Computed values

Within CHGNet 0.3.0 (machine-learned potential), titania (space group Pca21) (under 7.5 GPa pressure) (remark: doubtful: this method may have relaxed the cell to another structure than the given one) is found to have a volume per atom of 10 Å³ per atom. As measured, TiO2 (P42/mnm) at ambient pressure has a volume of 10.39 Å³/atom (diffraction).
ordered Mg0.5Zn0.5O (space group R-3m) was studied in DFT (r2SCAN) (remark: doubtful: it includes the strain energy of another functional's geometry), where its formation energy equals -2.3 eV per atom.
Ba2TiPbO6 (space group P4/mmm) was studied in SevenNet-l3i5 (machine-learned potential) (remark: without LO-TO splitting), where its maximum zone-center phonon frequency (no LO-TO splitting) equals 628 cm-1.
Within DFT (PBE), Ca2MgPbGe2 (space group P-4m2) (-1.2% (110) biaxial strain) (remark: doubtful) is found to have a D(E) averaged from about 0.2 eV below to about 0.2 eV above EF of 0.202 states/eV per atom.
ordered In0.5Ga0.5As (space group Cm) (ε_[010] = +1.6%, uniaxial) was studied in PBE0, where its calculated Eg^dir equals 1.334 eV. As measured, In0.5Ga0.5As (alloy, F-43m) has a band gap of 0.72 eV (polycrystal, 300 K, direct, n = 5e16 to 2.5e18 cm-3, photoconductivity).
Ta3VN4O4 (space group Cm) (ε_[010] = -3%, uniaxial) was studied in RPBE, where its calculated VBM–CBM gap equals 1.1 eV.
Within DFT (PBEsol), HfZr3CN3 (space group Amm2) is found to have a cell length a of 3.227 Å, a length of lattice vector b of 6.473 Å, a c-axis lattice parameter of 9.136 Å, a mass density of 8.809 g/cm3 and a mean nearest-neighbor separation of 2.266 Å.
A 2D sheet of BiInSeTe2 was studied in rSCAN, where its calculated VBM–CBM gap equals 1.0 eV.
ordered In0.5Ga0.5Se (space group P63mc) was studied in PET-OMAD-S+D3(BJ) (machine-learned potential), where its lowest ω_opt(Γ) (< 0 if imaginary) equals 19.28 cm-1.
PdCuAuSn (space group Pmm2) (-3.6% (100) biaxial strain) was studied in DFT (PBEsol), where its D(E) averaged from about 0.2 eV below to about 0.2 eV above EF equals 0.348 states/eV per atom, its E_strain equals 23.78 meV/atom and its mean biaxial stress (tension positive) equals -7.213 GPa.
Within PET-OMat-S (machine-learned potential), L10 AgAu (space group P4/mmm) (+2% uniaxial strain along [100]) is found to have a volume per atom of 18 Å³ per atom.
Tl2InBiF6 (space group Fm-3m) was studied in DFT (PBE) (remark: doubtful: it includes the strain energy of another functional's geometry), where its formation energy equals -2.0 eV per atom.
Within DFT (PBEsol), zinc-blende AlP (space group F-43m) (-1.5% uniaxial strain along [110]) is found to have an E_strain of 1.816 meV/atom and a σ (uniaxial, tension positive) of -1.896 GPa.
Within PBE+U, FeNiV2O8 (space group C2/m) is found to have a cell length a of 9.485 Å, a length of lattice vector b of 8.652 Å, a c-axis lattice parameter of 7.613 Å and a β (conventional cell) of 113.5 °.
Within HSEsol, Mg2CdSn5O8 (space group Pm) (at 2 GPa) is found to have a calculated Eg^dir of 1.531 eV.
Within PET-OMat-S (machine-learned potential), a sheet of CdBr2 is found to have a lowest ω_opt(Γ) (< 0 if imaginary) of 68.93 cm-1.
A 2D sheet of GeBiSbTe4 was studied in DFT (PBE) (remark: doubtful: it includes the strain energy of another functional's geometry), where its formation energy equals -0.1 eV per atom.
Within DFT (PBEsol), In2AlP2As (space group Imm2) (ε_[010] = -3%, uniaxial) is found to have a longest As bond length in the first coordination shell of 2.614 Å and an avg. transverse strain εT of 0.813 %.
Within MACE-MPA-0 (machine-learned potential), lithium bismuthate (space group R-3c) is found to have a Hill-averaged shear modulus GH of 50.53 GPa, a polycrystalline Young's modulus (Hill) of 130.6 GPa, a single-crystal elastic constant C11 of 180.1 GPa, a single-crystal elastic constant C12 of 76.59 GPa, a single-crystal elastic constant C13 of 70.44 GPa and a single-crystal elastic constant C33 of 153.0 GPa.
SrCr2As2 (space group I4/mmm) was studied in DFT (PBEsol), where its volume per atom equals 20 Å³ per atom.
Within optB88-vdW, WReS4 (space group P-6m2) is found to have a D(E) averaged from about 0.2 eV below to about 0.2 eV above EF of 0.584 states/eV per atom.
CaZrPd4P4 (space group C2/m) (-0.5% (100) biaxial strain) was studied in DFT (PBE), where its D(E) averaged from about 0.2 eV below to about 0.2 eV above EF equals 0.345 states/eV per atom, its E_strain equals 0.390 meV/atom and its mean biaxial stress (tension positive) equals -0.697 GPa.
Within PET-MAD-S 1.6 (machine-learned potential), AlB4P5 (space group R3m) is found to have a formation energy of -0.4 eV per atom.
AlMoCo6 (space group P-6m2) was studied in DFT (r2SCAN) (remark: doubtful), where its net magnetic moment μ equals 0.7 Bohr magnetons per atom.
Within PBE+U, EuRh2Si (space group P63/mmc) is found to have a formation energy of -0.8 eV per atom.
Pd3AgCuIn (space group P3m1) was studied in DFT (PBEsol), where its formation energy equals -0.3 eV per atom.
ordered Ba0.5Sr0.5Ti0.5Zr0.5O3 (space group F-43m) was studied in DFT (PBEsol), where its volume per atom equals 13 Å³ per atom.
Within MACE-MPA-0 (machine-learned potential), Cr3Nb3C4 (space group P-3m1) (under 5 GPa pressure) is found to have a volume per atom of 12 Å³ per atom.
Within PET-OMAD-S (machine-learned potential), CaAl2HfO6 (space group P4/mmm) (at 6 GPa) is found to have a volume per atom of 9 Å³ per atom.
Within rev-vdW-DF2, WSbBr (space group P-6m2) is found to have a volume per atom of 22 Å³ per atom.
Within DFT (LDA), CoNi2RhAl4 (space group P4/mmm) (remark: doubtful: it includes the strain energy of another functional's geometry) is found to have a total energy with respect to the Pmmm-ordered phase of 4.228 meV/atom.
Within hybrid DFT (HSE06), NaInBr4 (space group P3m1) (-1% uniaxial strain along [11-20]) is found to have a calculated Eg^dir of 0.458 eV.